SrBi2Te4 in R-3m by r2SCANh => computed minimum direct band gap 1.46 eV, calculated density 6.56 g/cc, energy relative to competing phases 38 meV atom⁻¹
NiGeSb in P21/c by r2SCAN+rVV10 => calculated density 7.88 g/cc, energy relative to competing phases 43 meV atom⁻¹, cohesive energy 4.08 eV per atom, density of states at the Fermi level 0.17 per eV per atom
(20-1)-oriented Mg8MnIn7F40 surface in C2 by DFT-r2SCAN => surface formation energy 0.74 J/m²
Y16Bi15RuO48 in P1 by DFT-r2SCAN => V/N 15.8 Å^3/atom
CoWTeO6 in P21212 by r2SCAN+U+rVV10 => bulk modulus B_0 75 GPa
(102)-oriented Na3Ca2BiO6 surface in Fddd by DFT-r2SCAN (remark: may be polar) => surface formation energy 1.00 J/m²
LiMn4O8 in Cm by r2SCAN+U => calculated density 4.31 g/cc, energy relative to competing phases 40 meV atom⁻¹
Ca2Nb2O7 in P21 by HSE06 (on a learned potential's structures, which DFT didn't relax again where its forces were small, with any size correction from that potential's own relaxations, and in HSE06's lattice) => HSE06 migration barrier of interstitial Cu along the lowest-energy path 0.263 eV
CsLuHgTe3 in Cmcm by r2SCAN+rVV10 => particle elongation (Gibbs–Wulff construction) 1.1, flatness of the crystal's equilibrium form 1.32, Wulff area ratio A_{hkl}/A_total for the dominant form 29 %, area-weighted mean surface energy from the Wulff construction 0.38 J/m², ΔE_f (5 nm particle) -1.015 eV per atom, Wadell sphericity of the Wulff polyhedron 0.919
ScAl2Ge in I4/mmm by DFT-r2SCAN => elastic shear modulus 71 GPa, Young's modulus 169 GPa
wurtzite-stannite copper zinc silicon selenide by DFT-r2SCAN => elastic shear modulus 31 GPa, Young's modulus 82 GPa
La3Re2O10 in C2/m by r2SCAN, with faces that a learned potential relaxed and DFT didn't => formation energy of a 5 nm nanoparticle from MLIP-relaxed slabs (no DFT relaxation) -2.743 eV per atom
(11-20)-oriented La3IrCd3 surface in R-3 by DFT-r2SCAN => work function 3.27 eV
BaAg2GeS4 in I-42m by DFT-HSE06 => ΔE_f -0.91 eV per atom
Sc3HfIr4 in P4/mmm by DFT-r2SCAN => elastic shear modulus 82 GPa, Young's modulus 213 GPa
CaCO3 in P-1 by DFT-r2SCAN => calculated density 2.77 g/cc, energy relative to competing phases 7 meV atom⁻¹, cohesive energy 6.05 eV per atom; vs experiment: CaCO3 (R-3c): cohesive energy = 2849.3 kJ/mol (298.15 K, enthalpy of atomisation at 298 K); CaCO3 (trigonal (marble), R-3c): density = 2.71 g/cm³
Sc3Pd4 in R-3 by DFT-r2SCAN => calculated density 7.63 g/cc, energy relative to competing phases -4 meV atom⁻¹, cohesive energy 4.98 eV per atom, density of states at the Fermi level 0.49 per eV per atom
rubidium dichromate in P-1 by DFT-r2SCAN => ΔE_f -2.03 eV per atom
(110)-oriented MgCd2ZnSe4 surface in I-4 by RPBE (remark: relaxed again to a volume 9% larger than its try's) => H adsorption energy (RPBE) 0.72 eV
RbSmGeSe4 in P212121 by DFT-HSE06 (remark: 4f levels left out) => computed minimum direct band gap 2.54 eV; vs experiment: band gap = 2.2 eV
chalcopyrite MgSnP2 by an optimally tuned hybrid (PBE-based) => tuned percentage of short-range HF exchange 23.6 %, Wannier spread Ω of the orbital used for tuning 2.93 Å²
Sr2VO4Cl in Pbcm by DFT-r2SCAN => ΔE_f -3.12 eV per atom
La4Sb3 in I-43d by DFT-r2SCAN => bulk modulus B_0 58 GPa
CsCu2VSe4 in Ama2 by r2SCANh => magnetization M 0.00 μB/atom